DFT-r2SCAN gives a neutral vacancy on the indium sublattice in InPdGd [P31m] (27-site supercell) a D(E) averaged from about 0.4 eV below to about 0.4 eV above EF of 0.597 states/eV per atom, a DOS spin polarization near EF of 1.33 %, a total magnetic moment per cell of 66.92 Bohr magnetons and a maximum local spin moment of 7.221 Bohr magnetons. DFT-HSE06 gives Rb2MgCdF6 [Fm-3m] a calculated largest eigenvalue gap in the neighborhood of the Fermi level of 7.378 eV and a calculated electronic gap between occupied and empty levels of 7.378 eV. DFT-r2SCAN gives a tin dopant on an antimony site in InCa4Sb [P4/mmm] (1/4 substitution) a D(E) averaged from about 0.4 eV below to about 0.4 eV above EF of 0.455 states/eV per atom. optPBE-vdW gives B substituting for S (site 2 of 2) in Y4CSeS2 [P2/m] (1 in 8) a D(E) averaged from about 0.4 eV below to about 0.4 eV above EF of 0.275 states/eV per atom. As measured, CdGeP2 (I-42d) has a band gap of 1.8 eV (0 K). TASK gives chalcopyrite CdGeP2 a calculated band-gap energy of 1.86 eV. Experiment gives GaNb3 (Pm-3n) a band gap of 0 eV (a metal, no gap). HISS gives A15 GaNb3 [Pm-3n] a calculated band-gap energy of 0.00 eV. DFT-HSE06 predicts that Al2Cu2Co (110) [I4mm] (slab thickness = 4.2 Å) has a D(E) averaged from about 0.2 eV below to about 0.2 eV above EF of 0.264 states/eV per atom, a DOS spin polarization near EF of 2.10 % and a maximum local spin moment of 1.889 Bohr magnetons. As measured, undoped Lu2Si2O7 (C2/m) has an optical gap of 7.15 eV (10 K, exciton peak in synchrotron VUV luminescence excitation). r2SCAN0 predicts that Ag substituting for Si in Lu2Si2O7 [C2/m] (1 in 6) (remark: doubtful: the cell isn't fully relaxed) has a calculated largest eigenvalue gap in the neighborhood of the Fermi level of 3.449 eV, a calculated electronic gap between occupied and empty levels of 3.449 eV, a total magnetic moment per cell of 1 Bohr magnetons and a maximum local spin moment of 0.828 Bohr magnetons.